DFT results

PBEsol+D3(BJ) gives MgBe2Zn3Te6 (P3m1) an electron effective mass m* of 0.13 mₑ. r2SCAN gives Zn2Si2P3As (C2) a cell volume per atom of 20 Å³ per atom. PBEsol predicts that Fe5Pb2Ge (I4/mmm) has a density of 11.12 g/cc, a mean nearest-neighbour distance of 2.653 Å, a unit cell dimension a of 5.956 Å, a cell parameter along the c axis of 6.454 Å and an average nearest-neighbor distance at the 8-coordinate Pb site of 2.653 Å. WC predicts that Mo3Rh4Co (Cmm2) has a DOS near EF (about ±0.2 eV) of 1.098 states/eV per atom. PET-MAD-S 1.6 (machine-learned potential) predicts that CdZn3S2Te2 (R3m) has a bulk modulus of 54 GPa. AM05 predicts that Y4Hf3Si3O18 (Cm) (on the lattice of Y4Hf3Ti3O18) has a calculated bandgap energy of 3.5 eV. LDA predicts that ZrTlAl2 (P4/mmm) has an E_form of -0.2 eV/atom. r2SCAN predicts that Ta3W3Ti2 (Immm) has a cell volume per atom of 17 Å³ per atom. WC gives MgHf3N4 (I4/mmm) (remark: doubtful: it includes the strain energy of another functional's geometry) an E_form of -1.8 eV/atom. LDA gives ZnP2 (R3m) (+1% biaxial strain in the (11-20) plane) a cell volume per atom of 15 Å³ per atom. In experiments on unstrained ZnP2 (P43212), the volume is 19.82 Å³/atom (diffraction). rVV10 gives C2H6Cd (P21/c) an electron effective mass m* of 0.90 mₑ. LDA predicts that Ti3Ru (P4/mmm) has a cell volume per atom of 15 Å³ per atom.